Co<sub>2</sub>Cu in I4/mmm, tetragonal was studied in EAM (force field), where its V/N equals 11.4 Å³/atom.
Cd<sub>3</sub>Pb<sub>9</sub>S<sub>5</sub>SeTe<sub>6</sub> in Cm, monoclinic was studied in PET-OMAD-S (machine-learned potential), where its V/N equals 28.0 Å³/atom.
Within PET-OMat-S (machine-learned potential), Hf<sub>2</sub>NP in R-3m, rhombohedral is found to have a V/N of 14.7 Å³/atom.
Within GGA-PBEsol, CrPTi in P-62m, hexagonal is found to have a V/N of 12.4 Å³/atom. As measured, CrPTi (P-62m) has a volume of 12.96 Å³/atom (diffraction).
Within PBE+D3(BJ), Te<sub>5</sub>Zr in Cmcm, orthorhombic is found to have a V/N of 32.1 Å³/atom.
GaLiO<sub>2</sub> in P4/mmm, tetragonal was studied in GGA-PBEsol, where its V/N equals 8.4 Å³/atom. As measured, GaLiO2 (Pna21) has a volume of 10.75 Å³/atom (diffraction).
C<sub>3</sub>CaCd<sub>2</sub>N<sub>6</sub> in C2/m, monoclinic was studied in GGA-PBEsol, where its V/N equals 13.5 Å³/atom.
AlAs was studied in MS2, where its V/N equals 23.0 Å³/atom. Experimentally, it has a volume of 22.67 Å³/atom (diffraction).